Simulation summary

Formula & Symmetry & System & observed & Method & Remark & Result \\
\hline
triclinic C20H8Cl2Mn2O8S2 & P-1, No. 2 & - & - & HSE06 hybrid DFT & - & calculated electronic band gap 3.19 eV \\
trigonal P2Se3 & P-3m1, No. 164 & - & - & vdW-DF3-opt2 & - & calculated electronic band gap 0.18 eV \\
triclinic C18H10Cl2 & P-1, No. 2 & at 2 GPa & - & HSE06+D3(BJ) & doubtful & electron effective mass m* 3.75 m0 \\
monoclinic InSbTe2 & C2/m, No. 12 & at 2 GPa & - & HSE06 hybrid DFT & - & calculated electronic band gap 0.61 eV \\
tetragonal AlPdMg2 & P4/mmm, No. 123 & - & - & SevenNet-0 (machine-learned potential) & - & bulk modulus K 92 GPa \\
φ-AgIn2 & I4/mcm & +1.5% uniaxial strain along [001] & unstrained AgIn2 (I4/mcm): volume 22.17 Å³/atom (diffraction) & DFT (PBEsol) & - & mean atomic volume 21.7 Å3/atom \\
rhombohedral ordered Ga0.75Al0.25P0.625Sb0.375 & R3m, No. 160 & - & - & PET-OMAD-S (machine-learned potential) & - & lowest optical phonon frequency at Γ (imaginary shown as negative) 29.32 cm^-1 \\
Ni3Au3Sn2 & Pm & -0.8% biaxial strain in the (001) plane & - & rSCAN & - & calculated electronic band gap 0.00 eV \\
rhombohedral YSiO & R-3m, No. 166 & - & - & vdW-DF2 & - & electron effective mass m* 0.71 m0 \\
tetragonal MnKF3 & I4/mcm, No. 140 & -3% uniaxial strain along [001] & unstrained MnKF3 (Pm-3m): volume 14.70 Å³/atom (298 K, diffraction) & DFT (PBEsol) & not the ground state & mean atomic volume 14.4 Å3/atom \\
orthorhombic ordered In0.5Ga0.25Al0.25N & Amm2, No. 38 & -0.5% uniaxial strain along [100] & - & DFT (PBEsol) & - & median ħω of optical transitions 5.771 eV; ΔE vs. the undeformed cell 0.237 meV/atom; applied uniaxial stress (σ > 0 for tension) -1.062 GPa \\
monoclinic Cu2Cd2MgO5 & Cm, No. 8 & - & - & DFT (PBEsol) & not the ground state & magnetic moment 0.18 μ_B/atom \\
AuCuIn2 & P-6m2 & - & - & RPA@r²SCAN & - & E_form 0.02 eV per atom \\
cubic ZnCu4Hf & F-43m, No. 216 & -1.5% uniaxial strain along [110] & - & r2SCAN meta-GGA & - & mean atomic volume 13.3 Å3/atom \\
tetragonal Sn4Au & I41/a, No. 88 & - & Sn4Au (η, Aea2): formation enthalpy -38.7 kJ/mol (273 K) & TM & - & E_form -0.12 eV per atom \\
hexagonal GaW2C & P63/mmc, No. 194 & - & - & MS1 & - & mean density of states in a window of roughly ±0.2 eV centred on E_F 0.512 states/eV per atom \\